PBEsol gives YNiHgGe2 (I-4m2, tetragonal) ((001) plane strained biaxially by +2.25%) a computed bandgap energy of 0.0 eV.
HSE06 gives TaNbCo6 (Fm-3m) a computed bandgap energy of 0.0 eV.
OFR2 gives BeZnSe2 (Pna2_1, orthorhombic) a computed bandgap energy of 2.7 eV.
HSE06 predicts that Zr2TiCu (P4/mmm) (+1% biaxial strain in the (100) plane) has a computed bandgap energy of 0.0 eV.
optB88-vdW gives tetragonal KNbO3 (uniaxial strain ∥ [001]: -1.5%) a computed bandgap energy of 1.4 eV.
HSE06 gives BaCO3 (R32) a computed bandgap energy of 6.0 eV.
HSE06 predicts that NiGe (P4/nmm, tetragonal) ((110) plane strained biaxially by -4.5%) has a computed bandgap energy of 0.0 eV.
HSE06 gives cubic BN (sheared by +1.5% between the [110] and [001] axes) a computed bandgap energy of 5.8 eV. Measurements on unstrained BN (zincblende, F-43m) find a band gap of 6.4 eV (300 K, indirect).
HISS predicts that Cd3Al3Sb2AsSe3 (Cm, monoclinic) has a computed bandgap energy of 1.9 eV.
HSEsol gives Ru2Co3 (C2/m, monoclinic) a computed bandgap energy of 0.0 eV.
r²SCAN0 predicts that LaAuZnSb2 (P3m1) has a computed bandgap energy of 1.0 eV.
r2SCAN predicts that Al5P4As (I-4m2, tetragonal) (under 3 GPa pressure) has a computed bandgap energy of 1.8 eV.
r²SCANh gives SiC (P42/mnm) (+1.6% biaxial strain in the (001) plane) a computed bandgap energy of 3.0 eV. When unstrained SiC (4H, P63mc) is measured, the band gap is 3.26 eV (indirect).
evGW0@r²SCAN gives CdC2N2Se2 (C2/c) a computed bandgap energy of 4.4 eV.
HISS gives Ga4PAsSb2 (R3m, rhombohedral) (remark: doubtful) a computed bandgap energy of 0.4 eV.
HSE06 gives BaAg2SiSeS3 (Cm) a computed bandgap energy of 1.8 eV.
r²SCAN+SOC predicts that ZrTi5N6 (P4/mmm, tetragonal) has a computed bandgap energy of 0.0 eV.
HSE06 gives MgHg3Se2Te2 (P3m1, trigonal) (under 8 GPa pressure) a computed bandgap energy of 0.3 eV.
HSE06 predicts that CdSiN2 (I-42d) has a computed bandgap energy of 3.0 eV.
HSE06 predicts that B2Al2PAs3 (Cm, monoclinic) has a computed bandgap energy of 1.1 eV.
r2SCAN predicts that GaSiO3 (P-31m) has a computed bandgap energy of 4.3 eV.
PBEsol gives KCu4P3 (R-3m, rhombohedral) a computed bandgap energy of 0.0 eV.
HISS+SOC predicts that BeAg2SnTe4 (I-4, tetragonal) has a computed bandgap energy of 1.3 eV.
HSEsol gives monoclinic GaTe (uniaxial strain ∥ [010]: +3%) a computed bandgap energy of 1.3 eV. As measured, unstrained GaTe (C2/m) has a band gap of 1.65 eV (room-temperature photoluminescence peak).
HSE06 predicts that TaNO (C2/m, monoclinic) (uniaxial strain ∥ [001]: -4.5%) has a computed bandgap energy of 3.4 eV. In experiments on unstrained TaNO (C2/m), the optical gap is 2.15 eV (roughly, at an unstated temperature).
HISS gives YAgAuIn (I-4m2) a computed bandgap energy of 0.0 eV.
HSE06 predicts that Cs2PuBr6 (P-3m1, trigonal) has a computed bandgap energy of 2.3 eV.
PBEsol gives zinc blende HgTe (uniaxial strain ∥ [111]: +3%) a computed bandgap energy of 0.0 eV. Experiment gives unstrained HgTe (F-43m) a band gap of 0 eV (a semimetal, at an unstated temperature).
HSE06+D3(BJ) gives HgSe (Pnma) (-2.25% biaxial strain in the (100) plane) a computed bandgap energy of 0.7 eV. Experiment gives unstrained HgSe (F-43m) a band gap of 0.0 eV (zero-gap material).
r²SCAN+SOC predicts that Pd2Cd5Ag (Cmmm, orthorhombic) has a computed bandgap energy of 0.0 eV.
LDA gives defect chalcopyrite CdAl2Se4 (I-4, tetragonal) (using the MgAl2Se4 cell parameters) a computed bandgap energy of 2.0 eV. When unstrained CdAl2Se4 (I-4) is measured, the band gap is 3.08 eV (13 K, optical energy gap).
HSE06 gives MnHgCl2 (C2/m, monoclinic) a computed bandgap energy of 2.6 eV.